Computed values

[rVV10] TaSi₂C₃ (P3m1): volume = 11.3 Å³ per atom
[DFT-PBEsol] Cr₃Fe₃Ni₂C₂ (P-4m2), +0.8% uniaxial deformation along [110] (remark: doubtful): volume = 10.4 Å³ per atom
[DFT (LDA)] Ag₂ZnHgAs₂S₆ (P1): volume = 20.1 Å³ per atom
[DFT-PBEsol] YAgSTe (Pmm2): volume = 24.4 Å³ per atom
[DFT-PBE] W₆MoN₇ (Cm), +0.5% uniaxial deformation along [010]: volume = 10.3 Å³ per atom
[DFT-PBEsol] GaAlAsSb (R3m), +2% uniaxial deformation along [0001]: volume = 26.0 Å³ per atom
[DFT (LDA)] Ge₃Si₃N₈ (P-6): volume = 11.2 Å³ per atom
[DFT (LDA)] Hf₄TiN₅ (I4/mmm): volume = 10.8 Å³ per atom
[DFT-PBEsol] diiron silicide (P6₃/mmc): volume = 10.8 Å³ per atom
[DFT-PBEsol] AlB2-type scandium diboride (P6/mmm): volume = 9.9 Å³ per atom [observed: volume 10.08 Å³/atom (diffraction)]
[GFN1-xTB (tight binding)] Co₄NiSi₁₀ (C2/m): volume = 13.8 Å³ per atom
[DFT-PBE] lanthanum lutetium oxide (P3m1): volume = 14.6 Å³ per atom